RhSi2 (No. 225) by PET-OMAD-S (machine-learned potential) → average volume per atom 15 Å³ per atom
NaICl2 (C2/c), +2% biaxial strain in the (001) plane by PBE0 → average volume per atom 33 Å³ per atom
strontium monoaluminate (SrAl2O4) (No. 62), at 5 GPa by DFT-r2SCAN → average volume per atom 10 Å³ per atom [experiment: SrAl2O4 (P21) at ambient pressure: volume = 13.71 Å³/atom (diffraction)]
Ba4CaS5 (No. 139) by DFT-PBEsol → average volume per atom 30 Å³ per atom
Al4PAs3 (No. 38) by DFT-r2SCAN → average volume per atom 22 Å³ per atom
ZrZn2Ga (No. 225) by DFT-PBEsol → average volume per atom 16 Å³ per atom
Rh2Al3 (No. 164) by DFT-PBEsol → average volume per atom 15 Å³ per atom
BaPtZnGe2 (No. 119) by r2SCAN+SOC → average volume per atom 22 Å³ per atom
GaAlP2 (P21/m) by DFT (LDA) → average volume per atom 20 Å³ per atom
CaInSnH (No. 156) by DFT (LDA) → average volume per atom 21 Å³ per atom
HfZrMo2 (P4/mmm) by OFR2 → average volume per atom 18 Å³ per atom
Y4Cu3AgSn2 (No. 8) by HISS → average volume per atom 22 Å³ per atom
Li6OTe2 (No. 164) by r2SCAN+D3(BJ)-ATM → average volume per atom 16 Å³ per atom
CuInSn (No. 46) by DFT-PBEsol → average volume per atom 20 Å³ per atom
Ag2CdGeS4 (No. 121) by DFT-r2SCAN → average volume per atom 23 Å³ per atom
Nb6NiAu (No. 200) by DFT-PBEsol → average volume per atom 17 Å³ per atom
magnesium orthostannate (Mg2SnO4) (No. 55) by DFT-r2SCAN → average volume per atom 11 Å³ per atom
rock salt zinc monoxide (No. 225), -1% uniaxial strain along [001] by PET-OMat-S (machine-learned potential) → average volume per atom 10 Å³ per atom [experiment: unstrained ZnO (P63mc): volume = 11.80 Å³/atom (diffraction)]
ZnPb2I6 (C2/m) by DFT (LDA) → average volume per atom 37 Å³ per atom
Mn2Ge (No. 194), +1% biaxial strain in the (0001) plane by SevenNet-0 (machine-learned potential) → average volume per atom 13 Å³ per atom
K2YBiSe3S (No. 6) by DFT-r2SCAN → average volume per atom 29 Å³ per atom
epsilon-FeSi-type nickel monosilicide, -1.2% uniaxial strain along [111] by PET-OMat-S (machine-learned potential) → average volume per atom 11 Å³ per atom [experiment: unstrained NiSi (Pnma): volume = 12.15 Å³/atom (diffraction)]
In4Ga2AsP3Sb2 (No. 1) by PET-OMAD-S (machine-learned potential) → average volume per atom 27 Å³ per atom
LaPd2Al (R-3m) by DFT (LDA) → average volume per atom 20 Å³ per atom